Formula, Space group, Method, Remark, Result, measured
magnesium nitride, "Pn-3m, #224", r2SCAN meta-GGA, -, shear modulus 89 GPa; Young's modulus 211 GPa, -
PaCF, "C2/m, #12", r2SCAN meta-GGA, -, K_0 131 GPa, -
AuGa₂, "Fm-3m, #225", the relaxation of a second structure type (r2SCAN), -, change in DFT band gap on going to the rutile structure 0.00 eV; volume difference of the rutile phase relative to the original structure 16.6 %, -
Fe₃Au, "P4/mmm, #123", r2SCAN meta-GGA, -, calculated band gap 0.0 eV, -
Ba₃SrSn₂O₆, "P-3m1, #164", G0W0 with the Bethe-Salpeter equation (from r2SCAN), -, lowest G₀W₀-BSE excitation energy at Q = 0 3.36 eV; calculated exciton binding energy E_b accounted for in the optical band gap 0.52 eV, -
YCoGa₃Ge, "I4mm, #107", r2SCAN meta-GGA, -, magnetization M 0.0 μ_B/atom, -
potassium stannate, "Pnma, #62", r2SCAN meta-GGA, -, shear modulus 25 GPa; Young's modulus 64 GPa, -
Sr2OI2, Ibam, r2SCAN meta-GGA, -, average volume per atom 32 Å³ per atom, "volume = 31.09 Å³/atom (173 K, diffraction)"
NdZnAsO, "P4/nmm, #129", r2SCAN meta-GGA, -, calculated density 6.77 g/cm3; formation energy ΔE_cp relative to the most competing phases -91 meV/atom, -
Rb₆Na₂MnW₆O₂₄·12H₂O, "R-3m, #166", r2SCAN+U+rVV10, -, calculated density 4.20 g/cm3; formation energy ΔE_cp relative to the most competing phases 0 meV/atom, -
hexagonal dicobalt germanide(0001), -, r2SCAN meta-GGA, perhaps lowered by a distortion, surface energy σ 1.2 J m-2, -
Ag₂MnGeS₄, "I-4, #82", HSE06 hybrid DFT, -, average volume per atom 22 Å³ per atom, -
chalcopyrite copper gallium diselenide, "I-42d, #122", HSE06 hybrid DFT, -, calculated band gap 1.4 eV, "band gap = 1.64 eV (chalcopyrite, direct)"
AcBiSe, "I4/mmm, #139", HSE06 hybrid DFT, -, calculated band gap 0.0 eV, -
KCuPO4·H2O, P21/c, r2SCAN+U, -, calculated band gap 2.4 eV, -
"lead(II,IV) oxide", "Pbam, #55", r2SCAN+rVV10, -, shear modulus 28 GPa; Young's modulus 72 GPa, -
Tl₂SnAs₂Se₆, "P-3, #147", HSE06 with spin-orbit coupling, -, minimum direct gap minus fundamental gap from HSE06 with spin-orbit coupling 0.24 eV; HSE06 band gap reduction due to spin-orbit coupling 0.03 eV, -
SmCrTeO6, P-31c, r2SCAN+U, -, shear modulus 74 GPa; Young's modulus 192 GPa, -
Ga₂Si₂O₇, "C2/c, #15", r2SCAN meta-GGA, -, average volume per atom 11 Å³ per atom, -
MgGaVO₄, "Imma, #74", derived from the RPA on the spins' coupling (on r2SCAN+U's orbitals), too small to rank the orders, energy gain of the best antiparallel spin arrangement over parallel alignment in the random phase approximation 2 meV per magnetic atom, -
Cs3IrO4, I4/mmm, r2SCAN meta-GGA, -, calculated density 5.94 g/cm3; formation energy ΔE_cp relative to the most competing phases -49 meV/atom; E_coh 3.93 eV per atom, -
hexagonal ZrPt₃, -, r2SCAN meta-GGA, -, magnetization M 0.0 μ_B/atom, -
monoclinic potassium hexabromotellurate, -, HSE06 hybrid DFT, -, calculated smallest direct gap 3.02 eV, -
V₆O₅F₁₉, "Cm, #8", derived from the RPA on the spins' coupling (on r2SCAN+U's orbitals), too small to rank the orders, energy gain of the best antiparallel spin arrangement over parallel alignment in the random phase approximation 1 meV per magnetic atom, -